Q: What does DFT-PBEsol give for Zn4S3Se in P3m1 (+1.5% (0001) biaxial strain)?
A: The lattice parameter a is 3.893 Å, the lattice parameter c is 12.45 Å, the mass per unit volume is 4.438 g/cm³, the mean nearest-neighbor separation is 2.342 Å, the smallest first-neighbour distance of zinc is 2.323 Å and the longest center-to-vertex distance in the Zn coordination polyhedron is 2.443 Å.

Task: estimate the DFT-PBE result for BaSrHf2O6 in P4/mmm.
Answer: lattice parameter a 5.919 Å, lattice parameter c 4.184 Å, mass per unit volume 7.679 g/cm³ and mean nearest-neighbor separation 2.264 Å

Q: What does DFT-PBEsol give for CsW3O9 in P6/mmm (at 5 GPa)?
A: The lattice parameter a is 7.354 Å, the lattice parameter c is 3.800 Å, the mass per unit volume is 7.729 g/cm³, the mean nearest-neighbor separation is 2.009 Å, the smallest first-neighbour distance of cesium is 3.285 Å and the longest center-to-vertex distance in the Cs coordination polyhedron is 4.139 Å.

Q: What does DFT-PBEsol give for SiGe in R3m (-2% (11-20) biaxial strain)?
A: The lattice parameter a is 3.872 Å, the lattice parameter c is 37.62 Å, the mass per unit volume is 4.046 g/cm³, the mean nearest-neighbor separation is 2.350 Å, the smallest first-neighbour distance of germanium is 2.359 Å and the longest center-to-vertex distance in the Ge coordination polyhedron is 2.422 Å.

Task: estimate the DFT-PBEsol result for YHfZr3AlN2 in P3m1.
Answer: lattice parameter a 3.238 Å, lattice parameter c 15.34 Å, mass per unit volume 7.105 g/cm³, mean nearest-neighbor separation 2.456 Å, smallest first-neighbour distance of nitrogen 2.215 Å and longest center-to-vertex distance in the N coordination polyhedron 2.277 Å

Task: estimate the DFT-PBEsol result for Y2ScGaAlN5 in Cm (uniaxial strain ε = +0.75% along [100]).
Answer: lattice parameter a 10.48 Å, length of lattice vector b 3.191 Å, lattice parameter c 7.932 Å, mass per unit volume 5.498 g/cm³, mean nearest-neighbor separation 2.106 Å and smallest first-neighbour distance of gallium 1.967 Å

Q: What does DFT-PBE give for TaNb2CN2 in Imm2?
A: The lattice parameter a is 3.129 Å, the length of lattice vector b is 4.406 Å, the lattice parameter c is 9.618 Å, the mass per unit volume is 10.19 g/cm³, the mean nearest-neighbor separation is 2.176 Å and the smallest first-neighbour distance of nitrogen is 2.208 Å.

Experiment gives LuNiSb (F-43m) a = 6.226 Å (295 K, powder X-ray diffraction).
Task: estimate the DFT-PBEsol result for half-Heusler LuNiSb.
Answer: lattice parameter a 6.184 Å, mass per unit volume 9.983 g/cm³, mean nearest-neighbor separation 2.678 Å, smallest first-neighbour distance of nickel 2.678 Å and longest center-to-vertex distance in the Ni coordination polyhedron 2.678 Å

Q: What does DFT-r2SCAN give for K2Zn6O7 in P42/mnm (-2.4% (001) biaxial strain)?
A: The lattice parameter a is 10.59 Å, the lattice parameter c is 3.412 Å, the mass per unit volume is 5.060 g/cm³, the mean nearest-neighbor separation is 2.028 Å, the smallest first-neighbour distance of zinc is 1.865 Å and the longest center-to-vertex distance in the Zn coordination polyhedron is 2.000 Å.

Q: What does DFT-PBE give for HfZrSi2O8 in C222?
A: The lattice parameter a is 5.307 Å, the length of lattice vector b is 9.904 Å, the lattice parameter c is 5.307 Å, the mass per unit volume is 5.404 g/cm³, the mean nearest-neighbor separation is 1.844 Å and the smallest first-neighbour distance of zirconium is 2.015 Å.

Task: estimate the PBE+D3(BJ) result for TaWS4 in Cm (+2.4% uniaxial strain along [100]).
Answer: lattice parameter a 12.33 Å, length of lattice vector b 3.224 Å, lattice parameter c 11.21 Å, mass per unit volume 7.453 g/cm³, mean nearest-neighbor separation 2.429 Å and smallest first-neighbour distance of tungsten 2.408 Å

Task: estimate the DFT-PBE result for CoFeNi2 in P4mm (uniaxial strain ε = -2% along [001]).
Answer: lattice parameter a 2.506 Å, lattice parameter c 7.026 Å, mass per unit volume 8.736 g/cm³, mean nearest-neighbor separation 2.472 Å, smallest first-neighbour distance of nickel 2.450 Å and longest center-to-vertex distance in the Ni coordination polyhedron 2.506 Å

As measured, unstrained WO3 (P21/c) has a density of 7.16 g/cm³. As measured, unstrained WO3 (P6/mmm) has a = 7.298, c = 3.899 Å (diffraction).
Q: What does DFT-PBEsol give for h-WO3 in P6/mmm (uniaxial strain ε = -1.6% along [0001])?
A: The lattice parameter a is 7.416 Å, the lattice parameter c is 3.747 Å, the mass per unit volume is 6.471 g/cm³, the mean nearest-neighbor separation is 1.891 Å, the smallest first-neighbour distance of tungsten is 1.874 Å and the longest center-to-vertex distance in the W coordination polyhedron is 1.909 Å.

Q: What does DFT-PBEsol give for GaAlO3 in Cm (uniaxial strain ε = -1% along [001])?
A: The lattice parameter a is 12.13 Å, the length of lattice vector b is 2.982 Å, the lattice parameter c is 5.665 Å, the mass per unit volume is 4.823 g/cm³, the mean nearest-neighbor separation is 1.824 Å and the smallest first-neighbour distance of gallium is 1.821 Å.

Q: What does DFT-PBEsol give for Ga6AsN5 in P31m (-1.2% (0001) biaxial strain)?
A: The lattice parameter a is 5.673 Å, the lattice parameter c is 5.425 Å, the mass per unit volume is 6.186 g/cm³, the mean nearest-neighbor separation is 1.981 Å, the smallest first-neighbour distance of gallium is 1.920 Å and the longest center-to-vertex distance in the Ga coordination polyhedron is 2.016 Å.

Q: What does PBE+U give for EuPdAl4 in Pmma?
A: The lattice parameter a is 7.850 Å, the length of lattice vector b is 4.171 Å and the lattice parameter c is 7.169 Å.

Task: estimate the rev-vdW-DF2 result for NbSbBr in P-6m2 (+0.5% biaxial strain in the (0001) plane).
Answer: lattice parameter a 3.318 Å, lattice parameter c 14.91 Å, mass per unit volume 6.885 g/cm³, mean nearest-neighbor separation 2.791 Å, smallest first-neighbour distance of bromine 2.683 Å and longest center-to-vertex distance in the Br coordination polyhedron 2.683 Å

Task: estimate the DFT-PBEsol result for W3MoO12 in I4mm.
Answer: lattice parameter a 7.524 Å, lattice parameter c 7.877 Å, mass per unit volume 6.252 g/cm³, mean nearest-neighbor separation 1.826 Å, smallest first-neighbour distance of tungsten 1.753 Å and longest center-to-vertex distance in the W coordination polyhedron 1.904 Å

Q: What does DFT-PBEsol give for Sc3Al2N5 in Immm?
A: The lattice parameter a is 3.034 Å, the length of lattice vector b is 4.389 Å, the lattice parameter c is 15.16 Å, the mass per unit volume is 4.258 g/cm³, the mean nearest-neighbor separation is 2.106 Å and the smallest first-neighbour distance of scandium is 2.177 Å.

Q: What does DFT (LDA) give for K2Li8TaNbO10 in P1 (+0.8% (010) biaxial strain)?
A: The lattice parameter a is 5.742 Å, the length of lattice vector b is 5.794 Å, the lattice parameter c is 8.075 Å, the mass per unit volume is 4.115 g/cm³, the mean nearest-neighbor separation is 1.958 Å and the smallest first-neighbour distance of tantalum is 1.876 Å.

Task: estimate the PBE+U result for GdNiSi in P21/c.
Answer: lattice parameter a 10.37 Å, length of lattice vector b 5.636 Å, lattice parameter c 7.427 Å and β angle of the conventional unit cell 92.20 degrees

Task: estimate the DFT-PBE result for CeOTe in P3m1 (+1.6% (11-20) biaxial strain).
Answer: lattice parameter a 3.892 Å, lattice parameter c 18.07 Å, mass per unit volume 6.045 g/cm³, mean nearest-neighbor separation 2.651 Å, smallest first-neighbour distance of oxygen 2.274 Å and longest center-to-vertex distance in the O coordination polyhedron 2.436 Å

Q: What does PBE+D3(BJ) give for P2Te3 in Pnma (-3% (100) biaxial strain)?
A: The lattice parameter a is 10.55 Å, the length of lattice vector b is 3.723 Å, the lattice parameter c is 12.54 Å, the mass per unit volume is 5.995 g/cm³, the mean nearest-neighbor separation is 2.557 Å and the smallest first-neighbour distance of tellurium is 2.536 Å.

Q: What does DFT-PBEsol give for a free-standing 2D crystal of In3GaSe4?
A: The lattice parameter a is 3.926 Å, the length of lattice vector b is 6.817 Å, the mean nearest-neighbor separation is 2.569 Å, the distance between the outermost atomic planes is 5.333 Å, the smallest first-neighbour distance of gallium is 2.468 Å and the longest center-to-vertex distance in the Ga coordination polyhedron is 2.625 Å.

Q: What does rev-vdW-DF2 give for W3O5Se4 in Amm2 (at 1.5 GPa)?
A: The lattice parameter a is 3.718 Å, the length of lattice vector b is 7.548 Å, the lattice parameter c is 18.31 Å, the mass per unit volume is 6.125 g/cm³, the mean nearest-neighbor separation is 2.026 Å and the smallest first-neighbour distance of tungsten is 1.743 Å.

Q: What does rVV10 give for Ga4TeSeS2 in P3m1 (+1% (0001) biaxial strain)?
A: The lattice parameter a is 3.880 Å, the lattice parameter c is 15.79 Å, the mass per unit volume is 4.433 g/cm³, the mean nearest-neighbor separation is 2.488 Å, the smallest first-neighbour distance of sulfur is 2.442 Å and the longest center-to-vertex distance in the S coordination polyhedron is 2.446 Å.

Task: estimate the DFT-r2SCAN result for TaTi4C5 in R-3m (+1.5% uniaxial strain along [0001]).
Answer: lattice parameter a 3.080 Å, lattice parameter c 38.28 Å, mass per unit volume 6.849 g/cm³, mean nearest-neighbor separation 2.181 Å, smallest first-neighbour distance of titanium 2.165 Å and longest center-to-vertex distance in the Ti coordination polyhedron 2.205 Å

In the lab, CsCdCl3 (Pm-3m) shows a = 5.2 Å (diffraction). In the lab, CsCdCl3 (P63/mmc) shows a density of 3.96 g/cm³ (single crystal, measured density).
Task: estimate the DFT-PBEsol result for cubic CsCdCl3 in Pm-3m.
Answer: lattice parameter a 5.209 Å, mass per unit volume 4.132 g/cm³, mean nearest-neighbor separation 2.820 Å, smallest first-neighbour distance of chlorine 2.604 Å and longest center-to-vertex distance in the Cl coordination polyhedron 2.604 Å

Q: What does DFT-r2SCAN give for In2Ga3AlN6 in P3m1?
A: The lattice parameter a is 3.283 Å, the lattice parameter c is 16.15 Å, the mass per unit volume is 6.054 g/cm³ and the mean nearest-neighbor separation is 1.959 Å.

Task: estimate the DFT-PBE result for Zr2HfO6 in P-3m1 (at 2.5 GPa).
Answer: lattice parameter a 3.601 Å, lattice parameter c 8.821 Å, mass per unit volume 7.661 g/cm³, mean nearest-neighbor separation 2.201 Å, smallest first-neighbour distance of oxygen 2.195 Å and longest center-to-vertex distance in the O coordination polyhedron 2.212 Å

Q: What does DFT-PBEsol give for Mg2Sc2AlGaO8 in Pm?
A: The lattice parameter a is 5.666 Å, the length of lattice vector b is 3.270 Å, the lattice parameter c is 8.525 Å, the mass per unit volume is 3.917 g/cm³, the mean nearest-neighbor separation is 1.944 Å and the β angle of the conventional unit cell is 102.8 degrees.

Q: What does DFT-PBEsol give for Hg2Zn2SeSTe2 in P3m1 (+1.5% uniaxial strain along [0001])?
A: The lattice parameter a is 4.250 Å, the lattice parameter c is 14.16 Å, the mass per unit volume is 6.735 g/cm³, the mean nearest-neighbor separation is 2.508 Å, the smallest first-neighbour distance of selenium is 2.448 Å and the longest center-to-vertex distance in the Se coordination polyhedron is 2.665 Å.